Computed values

1. AgCu2Ir2 (C2/m, monoclinic): PBEsol (remark: doubtful: it relaxed to a cell whose proportions differ from the given one's by over 8%) single-crystal elastic constant C33 337.6 GPa, single-crystal elastic constant C44 64.91 GPa, Hill-averaged Poisson ratio 0.309, longitudinal sound speed in the polycrystalline material 4.781 km s⁻¹, polycrystalline shear wave velocity 2.513 km s⁻¹, Debye temperature derived from elastic moduli 350.3 K
2. Hf2N2Se (Immm, orthorhombic): mTASK (remark: doubtful) electron effective mass m* 0.44 m_e
3. In4P3As (R-3m, rhombohedral): HSE06 lowest q = 0 optical phonon frequency ν_opt (minus sign if imaginary) 49.54 cm-1
4. InHf5 (P4/mmm, tetragonal): LDA volume 21 Å³ per atom
5. cubic Hf3N4 (I-43d), +1.5% uniaxial strain along [110]: HISS volume 11 Å³ per atom [lab value: unstrained Hf3N4 (I-43d): volume 10.75 Å³/atom (diffraction)]
6. Pb3Mg2 (R-3m, rhombohedral): PET-OMAD-S (machine-learned potential) lowest q = 0 optical phonon frequency ν_opt (minus sign if imaginary) 13.19 cm-1
7. CuInLa2 (Fm-3m, cubic): HSE06 volume 29 Å³ per atom
8. K2MgH3F (Immm), -1% biaxial strain in the (001) plane: r²SCAN+D3(BJ) volume 15 Å³ per atom
9. Cu3Au-type Cu3Pt: MEAM (force field) volume 13 Å³ per atom
10. Cu4CoNb (F-43m, cubic): r2SCAN lowest q = 0 optical phonon frequency ν_opt (minus sign if imaginary) 81.00 cm-1
11. ZnCd4Mg2S7 (R3m, rhombohedral): r2SCAN electron effective mass m* 0.21 m_e
12. RhIrScSi2 (I-4m2, tetragonal): HSE06 density of states within about 0.2 eV of the Fermi energy 0.295 states/eV per atom, modulus of rigidity (Hill average) 101.5 GPa, Hill Young's modulus EH 259.0 GPa, single-crystal elastic constant C11 319.7 GPa, single-crystal elastic constant C12 151.9 GPa, single-crystal elastic constant C13 114.2 GPa
13. 3R-molybdenum diselenide: vdW-DF-cx volume 20 Å³ per atom
14. Zn3LaSi (P4mm, tetragonal): r2SCAN e-ph resistivity at 300 K (I ∥ ab) 33.26 μΩ-cm, phonon contribution to the c-axis resistivity at 300 K 28.45 μΩ-cm, total EPC strength λ 0.547, electron mean free path at 300 K 8.164 nm
15. Mg6S3OSe2 (P1, triclinic): SevenNet-l3i5 (machine-learned potential) polycrystalline shear wave velocity 2.759 km s⁻¹, Debye temperature derived from elastic moduli 329.7 K
16. Zn3MgSTe3 (Pmm2, orthorhombic): PBEsol electron effective mass m* 0.13 m_e
17. In6NP5 (Pmm2, orthorhombic): PET-OMat-S (machine-learned potential) (remark: without LO-TO splitting) ω_max(Γ) 467 cm-1
18. boron subphosphide (R-3m, rhombohedral): PBEsol electron effective mass m* 0.37 m_e
19. CoCu2Ba2O2S2 (I4/mmm, tetragonal), at 9 gigapascals: PET-OMat-S (machine-learned potential) (remark: doubtful: it relaxed to a cell whose proportions differ from the given one's by over 8%; without LO-TO splitting) ω_max(Γ) 498 cm-1
20. SiSnO4 (P21/c): PET-OMAD-S (machine-learned potential) volume 10 Å³ per atom
21. Zn2Pd2Ca (I4/mmm, tetragonal): HSE06 theoretical E_gap 0.0 eV
22. CuTaHf (P4/nmm, tetragonal): PBEsol density of states within about 0.2 eV of the Fermi energy 1.157 states/eV per atom, single-crystal elastic constant C11 160.7 GPa, single-crystal elastic constant C12 175.2 GPa, single-crystal elastic constant C13 137.7 GPa, single-crystal elastic constant C33 163.9 GPa, single-crystal elastic constant C44 74.53 GPa
23. Cs2TlInCl4 (P2/m): LDA electron effective mass m* 0.46 m_e
24. VTa2Nb2 (P-1): HSE06 (remark: doubtful: this method may have relaxed the cell to another structure than the given one) density of states within about 0.4 eV of the Fermi energy 0.996 states/eV per atom